compound; symmetry; case; theory; remark; result; experimental value
Al4As2PSb; R3m; -; MACE-MPA-0 (machine-learned potential); -; bulk modulus 76 GPa; -
LiMgN; Imm2; neutral interstitial hydrogen atom, under -2.4% of biaxial strain in the (110) plane, 24-atom cell; DFT-PBE; doubtful: the moment doesn't fit the electron count, so bands are partly filled on this k-mesh; "theoretical widest band gap in the vicinity of the Fermi level 1.350 eV; theoretical energy of the lowest unoccupied state relative to the highest occupied state 0.000 eV"; undoped LiMgN (alloy, Fm-3m): band gap 3.2 eV (photoacoustic spectroscopy)
IrLaSi3; I4mm; (100) face, 4.3 Å film; DFT-PBE; -; electronic density of states near the Fermi level (within about 0.2 eV) 0.639 states/eV per atom; -
N-melilite La2N4O3Si3; -; -; MACE-MPA-0 (machine-learned potential); -; bulk modulus 158 GPa; -
titanium nitride; -; (001) face, 4.2 Å film; DFT (LDA); -; electronic density of states near the Fermi level (within about 0.2 eV) 0.511 states/eV per atom; -
hafnium phosphide; Fm-3m; (001) face, 15.7 Å film; DFT-PBEsol; -; work function φ 3.8 eV; -
Ti4Nb3Al9; P4/mmm; neutral Nb vacancy (site 1 of 2), 32-atom cell; MS2; doubtful: the average over energy may be far from the value at the Fermi level itself, and can even change the other way; electronic density of states near the Fermi level (within about 0.4 eV) 0.619 states/eV per atom; -
potassium tetrafluoroaurate; I4/mcm; neutral fluorine monovacancy, 24-atom cell; r²SCAN+rVV10; -; "theoretical widest band gap in the vicinity of the Fermi level 1.969 eV; theoretical energy of the lowest unoccupied state relative to the highest occupied state 1.400 eV"; -